ZnO | HSE06 | average volume per atom 11.9 Å³ per atom; vs experiment: volume 11.80 Å³/atom (diffraction)
NaMg2F5 in Cmcm | r²SCAN | average volume per atom 11.9 Å³ per atom
Y2Cr2O7 in No. 88 | r2SCAN+U | average volume per atom 11.2 Å³ per atom
BiIrSe in No. 198 | r2SCAN+rVV10 | average volume per atom 21.1 Å³ per atom
Mg3TaRh4 in No. 47 | r²SCAN | average volume per atom 15.1 Å³ per atom
Ta4Fe4Si7 in I4/mmm | r²SCAN | average volume per atom 13.1 Å³ per atom
TiAl3C3 in No. 194 | r²SCAN | average volume per atom 10.9 Å³ per atom
B2 RhGa | r²SCAN | average volume per atom 13.5 Å³ per atom; vs experiment: volume 13.55 Å³/atom (diffraction)
Cr2C in No. 58 | r²SCAN | average volume per atom 10.6 Å³ per atom
perovskite CdSnO3 | r2SCAN+rVV10 | average volume per atom 12.0 Å³ per atom
RaSrDy4O8 in No. 26 | PBE0 | average volume per atom 15.3 Å³ per atom
ScInS3 in No. 36 | r²SCAN | average volume per atom 24.1 Å³ per atom